Calculations on InGa2AlSb4 (space group Cm) with PET-OMat-S (machine-learned potential) (remark: without LO-TO splitting) yield a maximum zone-center phonon frequency (no LO-TO splitting) of 298 cm⁻¹.
Calculations on an isolated sheet of WReSe$_{4}$ with PBEsol+SOC yield a DOS near E$_{F}$ (about ±0.2 eV) of 0.430 states/eV per atom.
Calculations on Sr$_{2}$HfZrO$_{6}$ (space group Pmm2, no. 25) with r2SCAN (remark: doubtful) yield a cell volume per atom of 14.1 Å3/atom.
With PBE+D3(BJ), we obtain for GaSbSeTe$_{2}$ (space group R3m, no. 160) a volumetric mass density of 6.466 g cm⁻³, an avg. NN distance r$_{NN}$ of 2.845 Å, a unit-cell edge length a of 4.051 Å, a lattice parameter c of 28.50 Å and a mean distance d$_{avg}$ of the 6 nearest atoms from the Ga site of 2.791 Å.
Calculations on Co$_{2}$In (space group P6$_{3}$/mmc, no. 194) (under 16 GPa pressure) with PW91 yield a DOS near E$_{F}$ (about ±0.2 eV) of 1.645 states/eV per atom, a spin polarization near E$_{F}$ of -66.24 % and a largest on-site spin moment of 1.273 Bohr magnetons.
Calculations on TiTaNbC$_{3}$ (space group P$\bar{3}$m1, no. 164) (P$\bar{3}$m1 atomic arrangement with 33% mixed pairs) with PBEsol yield a DOS near E$_{F}$ (about ±0.4 eV) of 0.314 states/eV per atom and a total-energy difference E − E(ordered P3m1) of 0.221 meV/atom.
With revTPSS, we obtain for In$_{3}$PAsSb (space group P3m1, no. 156) (remark: doubtful: it includes the strain energy of another functional's geometry) a heat of formation of -0.08 eV per atom.
With PET-MAD-S 1.6 (machine-learned potential), we obtain for Sn3Ge5Si4 (space group P3m1) (remark: without LO-TO splitting) a maximum zone-center phonon frequency (no LO-TO splitting) of 436 cm⁻¹.
Calculations on Ti$_{2}$NbN$_{3}$ (space group C2/m, no. 12) (C2/m atomic arrangement with 44% mixed pairs) with r2SCAN yield a heat of formation of -1.68 eV per atom.
Calculations on AuGa$_{3}$ (space group Fm$\bar{3}$m, no. 225) with r2SCAN+SOC (remark: doubtful: it includes the strain energy of another functional's geometry) yield a heat of formation of 0.09 eV per atom.
With PBEsol, we obtain for InAlO$_{3}$ (space group R32, no. 155) (+1.5% [0001] uniaxial strain) a wavenumber of the lowest-lying optical phonon at the Brillouin zone centre (negative if imaginary) of 150.0 cm⁻¹, an average electronic part of the relative permittivity of 4.129, a polarization-averaged long-wavelength refractive index of 2.032 and a refractive index difference n$_{e}$ − n$_{o}$ of -0.068.
Calculations on Pt$_{3}$CoGeSi$_{3}$ (space group Pm, no. 6) (-0.5% biaxial strain parallel to (001)) with r2SCAN yield a longest Si–X distance (X = first-shell neighbor) of 2.731 Å and a strain perpendicular to the (001) plane of 0.477 %.
With PET-OMat-S (machine-learned potential), we obtain for Hf$_{4}$Mo$_{2}$BN (space group P$\bar{3}$m1, no. 164) a c$_{11}$ of 92.99 GPa, a c$_{12}$ of 295.2 GPa, a c$_{13}$ of 124.0 GPa, a c$_{33}$ of 245.6 GPa and a c$_{44}$ of 23.24 GPa.
With HSE06@PBE, we obtain for a sheet of ZrNCl (-1.2% biaxial strain in its plane) a valence band maximum below the vacuum level of 7.03 eV.
With PBE, we obtain for AuCu$_{2}$In (space group F$\bar{4}$3m, no. 216) (in the AuCu$_{2}$Ti lattice) a calculated band gap E$_{g}$ of 0.00 eV.
With r2SCAN+D3(BJ)-ATM, we obtain for HfZrVN$_{3}$ (space group P3m1, no. 156) (remark: doubtful) a DOS near E$_{F}$ (about ±0.2 eV) of 0.485 states/eV per atom.
Calculations on chromous bromide (space group P4$_{2}$/mnm, no. 136) (under 3 GPa pressure) with rVV10 yield a calculated band gap E$_{g}$ of 0.00 eV.
With r2SCAN, we obtain for tetragonal lead titanium oxide (under 16 GPa pressure) a calculated band gap E$_{g}$ of 1.86 eV.
Calculations on Ta2VNbO10 (space group Amm2) (at 15 GPa) with MS2 yield a harmonic average of the effective mass of holes over crystal directions of 1.230 mₑ.
Calculations on GaAlO$_{3}$ (space group R32, no. 155) with PET-OMAD-S (machine-learned potential) yield a cell volume per atom of 9.1 Å3/atom.
Calculations on YAl$_{2}$GaO$_{6}$ (space group R3, no. 146) with r2SCAN yield a volumetric mass density of 5.109 g cm⁻³, an avg. NN distance r$_{NN}$ of 1.925 Å, a unit-cell edge length a of 5.056 Å, a lattice parameter c of 13.59 Å and a mean distance d$_{avg}$ of the 6 nearest atoms from the Y site of 2.286 Å.
With PBE, we obtain for AgCu$_{2}$Al (space group Imm2, no. 44) (-0.8% [001] uniaxial strain) a DOS near E$_{F}$ (about ±0.4 eV) of 0.285 states/eV per atom.
With revPBE, we obtain for La$_{2}$BiAlO$_{6}$ (space group P$\bar{6}$m2, no. 187) (remark: doubtful: it includes the strain energy of another functional's geometry) a heat of formation of -2.53 eV per atom.
Calculations on Ge$_{3}$Si$_{3}$N$_{8}$ (space group Imm2, no. 44) (+3% biaxial strain parallel to (001)) with r2SCAN yield a cell volume per atom of 9.4 Å3/atom.
Calculations on HfZrCuAl (space group F-43m) with PET-OMat-S (machine-learned potential) (remark: without LO-TO splitting) yield a maximum zone-center phonon frequency (no LO-TO splitting) of 239 cm⁻¹.
With PBEsol, we obtain for LaYGa$_{2}$O$_{6}$ (space group R32, no. 155) (+1% [0001] uniaxial strain) a unit-cell edge length a of 5.466 Å, a lattice parameter c of 13.22 Å, a volumetric mass density of 6.746 g cm⁻³, an avg. NN distance r$_{NN}$ of 2.036 Å, a shortest La–neighbor distance in the first coordination shell of 2.353 Å and a longest La–X distance (X = first-shell neighbor) of 2.353 Å.
With GFN1-xTB (tight binding), we obtain for NbWS4 (space group P-6m2) (+1.5% biaxial strain in the (0001) plane, other dimensions held) a DOS near E$_{F}$ (about ±0.2 eV) of 0.772 states/eV per atom, a strain energy E$_{s}$ of 4.752 meV/atom and an average in-plane normal stress (+ tensile, − compressive) of 2.750 GPa.
Calculations on scandium orthoaluminate (space group R3c, no. 161) with r2SCAN yield a harmonic average of the effective mass of holes over crystal directions of 1.129 mₑ.
With PBE, we obtain for Pb2HfSnO6 (space group P4/mmm) a m$_{e}$* of 0.28 mₑ.
With LDA, we obtain for Ti$_{2}$B (space group Fd$\bar{3}$m, no. 227) a DOS near E$_{F}$ (about ±0.4 eV) of 0.861 states/eV per atom.
Calculations on rock-salt ZrN (space group Fm-3m) (at 2.5 GPa) with PBE yield a calculated band gap E$_{g}$ of 0.00 eV. In experiments on ZrN (Fm-3m) at ambient pressure, the band gap is 0 eV (a metal, no gap).
With PBEsol, we obtain for SnSi$_{3}$O$_{8}$ (space group C2/m, no. 12) (-1% biaxial strain parallel to (010)) a wavenumber of the lowest-lying optical phonon at the Brillouin zone centre (negative if imaginary) of 170.6 cm⁻¹, an average electronic part of the relative permittivity of 3.741 and a polarization-averaged long-wavelength refractive index of 1.934.